Computed values

| Formula | Symmetry | observed | Method | Volume [Å³ per atom] |
|---|---|---|---|---|
| LiB$_{3}$C | Pnma, orthorhombic | - | r2SCAN | 8 |
| MnSiN$_{2}$ | Pna2$_{1}$, orthorhombic | volume = 10.89 Å³/atom (diffraction) | r2SCAN | 11 |
| AgFeCrF$_{7}$ | Cmc2$_{1}$, orthorhombic | - | r²SCAN+rVV10 | 13 |
| ZnInAlSe$_{4}$ | I$\bar{4}$, tetragonal | - | HSE06 | 26 |
| LuPd$_{2}$Ga | Fm$\bar{3}$m, cubic | - | PBE | 18 |
| ScNi$_{4}$Hg | F$\bar{4}$3m, cubic | - | r2SCAN | 13 |
| K$_{2}$Ag$_{4}$S$_{3}$ | C2/m, monoclinic | volume = 22.82 Å³/atom (diffraction) | PBE | 24 |
| CsK$_{2}$Cd$_{3}$As$_{3}$ | P6$_{3}$/mcm, hexagonal | - | r²SCAN+rVV10 | 31 |
| Li$_{4}$MnSn$_{2}$O$_{7}$ | C2/c, monoclinic | - | r²SCAN+U | 10 |
| ThP | Fm$\bar{3}$m, cubic | volume = 24.80 Å³/atom (diffraction) | r2SCAN | 25 |
| Rh$_{2}$VSn | I4/mmm, tetragonal | volume = 15.04 Å³/atom (diffraction) | PBE | 15 |
| Y2ZnTiO6 | P21/m | - | r²SCAN+U | 13 |